First-principles data

formula	symmetry	case	theory	remark	volume [Å³ per atom]	experiment
Pb4Al6O12Te	I-43m	-	MACE-MPA-0 (machine-learned potential)	-	18.8	-
Ga3O	P6322	-	MACE-MPA-0 (machine-learned potential)	-	16.9	-
H4MnP3NS6	R3	-	r2SCAN meta-GGA	-	17.6	-
Ni6Al5Sn	Cmmm	-	DFT (PBEsol)	-	12.3	-
cubic Mg2Ge	-	-1% isotropic strain within the (111) plane	DFT (PBEsol)	-	21.1	-
Fe5Co3PtNi	P4mm	-	MACE-MPA-0 (machine-learned potential)	doubtful: it relaxed to a cell whose proportions differ from the given one's by over 8%	12.2	-
MoFeCoGe	F-43m	-	DFT-LDA	-	12.0	-
NiZn7	Fm-3m	-	BEEF-vdW	-	14.3	-
KMgCl3	Pm-3m	-	HSE06 hybrid DFT	-	24.8	-
C6H5N3OS	P21	at 2 GPa	PET-MAD-S 1.6+D3(BJ) (machine-learned potential)	-	9.2	C6H5N3OS (P21) at ambient pressure: volume = 10.86 Å³/atom (diffraction)
MgZn6S6Se	R3m	at 1.5 GPa	PET-OMat-S (machine-learned potential)	-	20.6	-
Cr6C5	C2/m	-	HSE06 hybrid DFT	-	9.0	-
YSc2Sb3	I4/mmm	-	vdW-DF-cx	-	26.3	-
FeSi-type CoSi	-	+1.5% isotropic strain within the (110) plane	r2SCAN meta-GGA	-	10.7	-
Ca3Mn2CoRu3P6	F222	-	DFT (PBEsol)	-	15.0	-
Ge	C2/m	-	DFT (PBEsol)	-	23.8	Ge (Fd-3m): volume = 22.64 Å³/atom (298 K, diffraction)
MgYRh2Sn2	P-3m1	-	DFT-LDA	-	19.0	-
CrB-type NbB	Cmcm	-	DFT (PBEsol)	-	11.2	volume = 11.39 Å³/atom (diffraction)
VCo3	P63/mmc	-	PET-OMat-S (machine-learned potential)	-	10.9	VCo3 (P6/mmm): volume = 11.21 Å³/atom (diffraction)
HfAuSi2	P4/nmm	-	MS0	-	16.5	-
Rb2K2MgBi2	R-3m	-	MACE-MPA-0 (machine-learned potential)	-	50.6	-
YLu2Sc3Pd6	Immm	uniaxial strain ε = +0.5% along [001]	r2SCAN meta-GGA	-	19.2	-
CaY2ZrO6	R3	-	HSE06 hybrid DFT	-	14.0	-
C20H12F2N4O4	C2/c	+1.5% isotropic strain within the (100) plane	MACE-MPA-0+D3(BJ) (machine-learned potential)	doubtful: it relaxed to a cell whose proportions differ from the given one's by over 8%	10.5	-